TiTaN2 (space group No. 164) by DFT-PBEsol -> density 10.53 g/cm³, mean distance to the nearest neighbour 2.160 Å, lattice constant a 2.904 Å, lattice constant c 5.549 Å, mean distance from the Ti site to its 6 nearest neighbours 2.144 Å
SrAl2Si2 (space group P-3m1) by vdW-DF-C09 -> volume 22 Å³/atom
zinc-blende gallium phosphide (space group No. 216), -1% biaxial strain in the (001) plane by DFT-PBE -> calculated smallest direct gap 1.932 eV [observed: unstrained GaP (F-43m): smallest direct gap 2.9 eV]
TaMoN2 (space group No. 194) by DFT-PBEsol -> calculated band gap 0.0 eV
Ca3SnN (space group Pm-3m) by vdW-DF-C09 -> volume 23 Å³/atom
iron pyrite (FeS2), at 20 GPa by PET-OMAD-S (machine-learned potential) -> shear modulus (Hill average) 160.3 GPa, Young's modulus (Hill average) 398.8 GPa, elastic constant C11 556.9 GPa, elastic constant C12 110.3 GPa, elastic constant C44 128.1 GPa, Poisson's ratio (Hill average) 0.244 [observed: FeS2 (Pa-3) at ambient pressure: C11 381.8 GPa (single crystal, 300 K), C12 32 GPa (single crystal, x-ray thermal diffuse scattering); FeS2 (pyrite, Pa-3) at ambient pressure: shear modulus 125.8 GPa (isotropic mean value for mineral), Young's modulus 299.9 GPa, C44 106.8 GPa (single crystal, 301 K), Poisson's ratio 0.137]
WC-type niobium nitride by DFT-r2SCAN -> lowest optical phonon at the zone centre (negative if imaginary) 520.9 cm⁻¹
L12 ScPd3 by AM05 -> density of states within about 0.2 eV of the Fermi level 0.705 states/eV per atom, mean Fermi velocity 3.619 10⁵ m/s